Calculations on the (100) surface of ZnInAlSe$_4$ (space group I-4, #82) with r2SCAN+rVV10 yield an E$_{vac}$ − E$_{VBM}$ (semilocal DFT) of 6.92 eV and a depth of the conduction band minimum below the vacuum level in semilocal DFT of 4.95 eV. With r2SCAN, we obtain for InI (space group Fm-3m, #225) a bulk modulus B of 16 GPa. With r2SCAN, we obtain for NaTa(BO$_3$)$_2$ (space group R-3, #148) a cell volume per atom of 10.9 Å3/atom. Calculations on perovskite KMgF$_3$ with r2SCAN yield a cell volume per atom of 12.6 Å3/atom. Experiment gives it a volume of 12.67 Å³/atom (diffraction). Calculations on ZrF (space group R-3m) with r2SCAN+rVV10 yield a formation enthalpy of -2.49 eV atom⁻¹. Calculations on BaScSn (space group P4/nmm, #129) with PBE yield a formation enthalpy of -0.58 eV atom⁻¹. Calculations on Cs2PtF6 (space group Fm-3m) with PBE0 yield a formation enthalpy of -2.31 eV atom⁻¹. Calculations on BaLa$_3$SnSb (space group P4/nmm, #129) with PBE yield a magnetic moment of 0.00 μB per atom. Calculations on the N$_2$/NaF(001) adsorption system at a substrate strain of +2% with CCSD(T) embedded in MP2 and periodic PBE-D3 yield an E$_{binding}$ of 0.0825 eV. Calculations on Zr$_3$Ni$_4$Sn$_3$ (space group P3m1, #156) with r2SCAN yield a crystallographic density D$_x$ of 8.14 g/cm^3, an E$_{coh}$ of 5.17 eV atom⁻¹ and a total DOS at the Fermi energy of 0.332 per eV per atom. With r2SCAN+U, we obtain for PbMnO$_3$ (space group Pm-3m, #221) a max. atomic moment of 2.87 μ_B, a saturation magnetisation μ_0M_s of 0.61 T, an absolute value of the spin polarization at E$_F$ of 89 % and an energetic preference for ferromagnetism over the lowest-lying alternative ordering of 12.5 meV per magnetic atom. Calculations on Al on H-terminated 2-atomic-layer GaP on Si(110) with r2SCAN yield a Schottky barrier to the conduction band of 0.138 eV.